DFT results

Nb₃KRb₂O₉ (space group P3m1, trigonal) (at 12 GPa) was studied in revPBE0, where its calculated smallest direct gap equals 4.472 eV and its median energy of the optical transitions equals 9.433 eV.
Within revTPSS, PtCs₂Cl₄IBr (space group I4mm, tetragonal) is found to have a calculated smallest direct gap of 1.533 eV.
Within TM, PdCaPO₆ (space group P312, trigonal) (-3.6% biaxial strain in the (0001) plane, other dimensions held) is found to have an energy relative to the unstrained cell of 43.18 meV/atom and a mean in-plane stress, positive in tension of -17.43 GPa.
Within DFT (r2SCAN), a two-dimensional crystal of Sb₄SSeTe₄ (+2% uniaxial strain along a shortest lattice vector, other dimensions held) (remark: doubtful) is found to have an electron affinity of 4.2 eV.
Within DFT (r2SCAN), ZnCdHgSe₃ (space group Imm2, orthorhombic) is found to have a bulk modulus of 55 GPa.
CrV₂S₄Se₂ (space group P3m1, trigonal) (+2.25% biaxial strain in the (0001) plane, other dimensions held) was studied in rev-vdW-DF2, where its mean distance to the nearest neighbour equals 2.394 Å, its shortest distance from Se to its first shell of neighbours equals 2.434 Å and its longest distance from Se to its first shell of neighbours equals 2.436 Å.
Tl₄SiGeS₁₀ (space group P1, triclinic) was studied in DFT-PBEsol (remark: doubtful), where its hole mass (harmonic mean over directions) equals 0.553 m_e.
BaGa2PbO6 (space group R-3) was studied in SevenNet-0 (machine-learned potential), where its lowest optical phonon at the zone centre (negative if imaginary) equals 75.44 cm⁻¹.
Within r2SCAN+rVV10, FeRuP₄ (space group P2/m, monoclinic) (+2% biaxial strain in the (001) plane) is found to have a volume of 14 Å³ per atom.
Ti3Cu4SiGe (space group P-6) was studied in PET-OMAD-S (machine-learned potential), where its shear modulus (Hill average) equals 72.16 GPa, its Young's modulus (Hill average) equals 185.5 GPa, its elastic constant C11 equals 231.2 GPa, its elastic constant C12 equals 80.76 GPa, its elastic constant C13 equals 117.5 GPa and its elastic constant C33 equals 200.8 GPa.
C₅H₄N₂O₂ (space group P2₁/m, monoclinic) (at 4 GPa) was studied in PET-OMAD-S+D3(BJ) (machine-learned potential), where its volume equals 8 Å³ per atom. Experiment gives C5H4N2O2 (P21/m) at ambient pressure a volume of 10.17 Å³/atom (293 K, diffraction).
Y3CuO (space group P4/mbm) was studied in DFT-PBEsol, where its reflectance at 589 nm equals 48.77 %, its refractive index at 589 nm equals 2.477, its extinction coefficient at 589 nm equals 2.692, its refractive index at 193 nm equals 1.238, its extinction coefficient at 193 nm equals 1.554 and its lowest optical phonon at the zone centre (negative if imaginary) equals 59.36 cm⁻¹.
Within DFT-PBEsol, Ti4C2PSe (space group P-6m2) is found to have a density of states within about 0.2 eV of the Fermi level of 0.399 states/eV per atom, a shear modulus (Hill average) of 134.1 GPa, a Young's modulus (Hill average) of 325.5 GPa, an elastic constant C11 of 328.2 GPa, an elastic constant C12 of 100.3 GPa and an elastic constant C13 of 122.5 GPa.
Within DFT (r2SCAN), IrNbSi (space group P6̄2m, hexagonal) (on the lattice of MoIrSi) is found to have a density of states within about 0.2 eV of the Fermi level of 0.862 states/eV per atom.
Within EAM (force field), AlCu₅Ni₆ (space group Immm, orthorhombic) is found to have a lowest optical phonon at the zone centre (negative if imaginary) of 108.5 cm⁻¹.
MgTe (space group Fm-3m) (+1% uniaxial strain along [001], other dimensions held) was studied in M11, where its calculated smallest direct gap equals 7.697 eV and its median energy of the optical transitions equals 10.33 eV. Experiment gives unstrained MgTe (F-43m) a band gap of 3.67 eV (2 K).